## ScCo6InN2 [P4/mmm], -3% biaxial strain in the (001) plane
PBEsol results
mean atomic volume: 10.5 A^3/atom

## α-Si3N4 [P31c]
PBE0@PBE results
calculated lowest direct band-gap energy E_dir: 6.898 eV
observed: optical gap = 5.6 eV (powder, diffuse reflectance edge)